Calculated properties

* Mg2Pb (Fm-3m): WC cell volume per atom 26.5 Å³/atom [measured: volume 26.62 Å³/atom (diffraction)]
* W5Co3Pt2 (P4/mmm): DFT-PBE cell volume per atom 14.1 Å³/atom